Simulation summary

We ran PBEsol+D3(BJ) on Sr6SnSiO2 [Fm-3m] and found that its volume is 24.8 Å³ per atom.
When AgTi₂As₃ [P4̄m2] is calculated with rSCAN, the volume is 17.3 Å³ per atom.
We ran HSE06 hybrid DFT on Ti₃Cu₄Sn₂ [P6̄2m] and found that its volume is 16.0 Å³ per atom.
We ran r2SCAN meta-GGA on LiNbCoAl [F4̄3m] and found that its volume is 13.0 Å³ per atom.
When CsBaSrO₆I [R3] is calculated with r2SCAN meta-GGA, the volume is 18.8 Å³ per atom.
We ran r2SCAN meta-GGA on AgGaSe₂ [R3̄m] and found that its volume is 23.9 Å³ per atom. When AgGaSe2 (I-42d) is measured, the volume is 24.42 Å³/atom (diffraction).
When Sr₂ZnO₃ [Pnma] is calculated with r2SCAN meta-GGA, the volume is 14.6 Å³ per atom.
We ran r2SCAN+SOC on Na2HgSiSe4 [I-42m] and found that its volume is 24.2 Å³ per atom.
We ran DFT (PBEsol) on Sc2AgGa3 [Pmm2] (at 12 GPa) and found that its volume is 15.8 Å³ per atom.
We ran DFT (PBEsol) on gamma-Sr₂GeSe₄ ((001) plane strained biaxially by -1.5%) and found that its volume is 27.6 Å³ per atom. In experiments on unstrained Sr2GeSe4 (Ama2), the volume is 28.70 Å³/atom (diffraction).
When Ag₂FeInO₄ [C2/m] is calculated with HISS, the volume is 13.5 Å³ per atom.
We ran DFT (PBEsol) on Y6CoO12 [R-3] and found that its volume is 12.8 Å³ per atom.
We ran r2SCAN meta-GGA on BaAgAsO₄ [Cmcm] and found that its volume is 16.8 Å³ per atom.
We ran r2SCAN meta-GGA on SnSi₃ [Cmcm] and found that its volume is 23.4 Å³ per atom.
We ran PET-MAD-S 1.6 (machine-learned potential) on ScAlN2 [P4/mmm] (+0.8% biaxial strain in the (001) plane) and found that its volume is 10.1 Å³ per atom.
We ran GAM on La₂YO₃ [P3̄m1] and found that its volume is 16.7 Å³ per atom.
We ran r2SCAN+rVV10 on FeCu₄S₄ [I4̄2m] (at 1.5 GPa) and found that its volume is 16.2 Å³ per atom.
We ran r2SCAN meta-GGA on Nb2V3Ni [R-3m] and found that its volume is 14.5 Å³ per atom.
When Rb₂NaBeF₆ [Fm3̄m] is calculated with DFT (PBEsol), the volume is 13.6 Å³ per atom.
We ran vdW-DF on Mg₂Al₂Te₄Se [P3̄m1] (uniaxial [11̄00] strain of +1%) and found that its volume is 31.1 Å³ per atom.
We ran optB86b-vdW on Ta₂Ru [P4/mmm] and found that its volume is 16.5 Å³ per atom.
When Ba₂Cu₂Cd₂S₅ [C2/m] (uniaxial [001] strain of -1%) is calculated with DFT (PBEsol), the volume is 22.0 Å³ per atom.
When CsCl-type PdAl is calculated with r2SCAN meta-GGA, the volume is 14.2 Å³ per atom.
We ran r2SCAN meta-GGA on Mg₃Hf₂TiZr₃Pd₃ [Cmm2] and found that its volume is 19.5 Å³ per atom.